Calculated properties

| Crystal | Symmetry | System | Theory | Remark | Highest phonon wavenumber at q = 0 (without LO–TO splitting) [cm^-1] | expt. |
|---|---|---|---|---|---|---|
| SnBi2Sb2Te7 | P-3m1 | - | PET-OMat-S+D3(BJ) (machine-learned potential) | without LO-TO splitting | 154 | - |
| Co6Cd2CN | P4/mmm | - | SevenNet-0 (machine-learned potential) | without LO-TO splitting | 659 | - |
| GaB5N6 | P-62m | - | PET-OMAD-S+D3(BJ) (machine-learned potential) | without LO-TO splitting | 1476 | - |
| WCrO6 | Pm | - | PBE+D3(BJ) | without LO-TO splitting | 1031 | - |
| ScTaGa2As2 | F222 | - | SevenNet-l3i5 (machine-learned potential) | without LO-TO splitting | 259 | - |
| WCo6 | I4/mmm | - | PET-OMat-S (machine-learned potential) | without LO-TO splitting | 245 | - |
| AgInSn | I4mm | - | MACE-MPA-0 (machine-learned potential) | without LO-TO splitting | 94 | - |
| SnPtS4 | P2/m | - | PBE+D3(BJ) | without LO-TO splitting | 332 | - |
| Cs2LiSbI6 | Fm-3m | -0.75% isotropic strain within the (001) plane | GGA-PBEsol | without LO-TO splitting | 216 | - |
| PbRu3O8 | Cmmm | - | GFN1-xTB (tight binding) | without LO-TO splitting | 525 | - |
| Na2Au2TeSe | P4mm | at 1 GPa | r2SCAN meta-GGA | without LO-TO splitting | 177 | - |
| ZrTi7N8 | C2/m | - | PET-OMat-S (machine-learned potential) | without LO-TO splitting | 616 | - |
| Y2ScInN4 | I4/mmm | -1% isotropic strain within the (110) plane | GGA-PBE | without LO-TO splitting | 526 | - |
| gold diantimonide | Fm-3m | - | BLYP | without LO-TO splitting | 81 | - |
| KSn2AsBr2 | P-6m2 | +3.6% shear strain between [0001] and [11-20] | PET-MAD-S 1.6 (machine-learned potential) | without LO-TO splitting | 190 | - |
| HfSe2 | - | sheet | GGA-PBEsol | without LO-TO splitting | 227 | - |
| Al2AsP | P-4m2 | ε_[110] = -1%, uniaxial | GGA-PBE | without LO-TO splitting | 405 | - |
| wurtzite InP | P63mc | at 0.5 GPa | GGA-PBE | without LO-TO splitting | 317 | InP (zinc blende, F-43m) at ambient pressure: highest zone-centre phonon 305 cm⁻¹ (single crystal, 300 K, Raman scattering) |
| ScAlSb2 | P3m1 | - | DFT-LDA | without LO-TO splitting | 295 | - |
| Mg2LaTaO6 | C2/m | - | MACE-MPA-0+D3(BJ) (machine-learned potential) | without LO-TO splitting | 779 | - |
| Fe3SSe2 | P-3m1 | - | SevenNet-l3i5 (machine-learned potential) | without LO-TO splitting | 260 | - |
| Sn2STe | - | 2D sheet | PET-OMat-S (machine-learned potential) | without LO-TO splitting | 264 | - |
| Cd2Zn2S3Se | P3m1 | - | MACE-MPA-0 (machine-learned potential) | without LO-TO splitting | 306 | - |
| Ga2TeSe | P6_3mc | +3% biaxial strain parallel to (0001), zero out-of-plane strain | PBE+D3(BJ) | without LO-TO splitting | 274 | - |
| TiSSe | - | sheet | GGA-PBEsol | without LO-TO splitting | 372 | - |
| CsPbI2Br | P4/mmm | at 2 GPa | GGA-PBEsol | without LO-TO splitting | 141 | - |
| AuBiTe2 | P3m1 | - | PET-OMat-S (machine-learned potential) | without LO-TO splitting | 124 | - |
| α-cristobalite silicon(IV) oxide | P4_12_12 | - | r2SCAN meta-GGA | without LO-TO splitting | 1199 | highest zone-centre phonon 1196 cm⁻¹ (powder, infrared spectroscopy) |
| Ta2MoCd | Fm-3m | - | GGA-PBE | without LO-TO splitting | 187 | - |
| cubic potassium chlorostannate | - | +2.25% isotropic strain within the (001) plane | PET-MAD-S 1.6 (machine-learned potential) | without LO-TO splitting | 315 | unstrained K2SnCl6 (Fm-3m): highest zone-centre phonon 322 cm⁻¹ (powder, Raman spectroscopy) |
| TaWSi4 | Cmmm | -2.25% uniaxial strain along [001] | PET-MAD-S 1.6 (machine-learned potential) | without LO-TO splitting | 390 | - |
| hcp aluminium | P6_3/mmc | - | r2SCAN meta-GGA | without LO-TO splitting | 334 | - |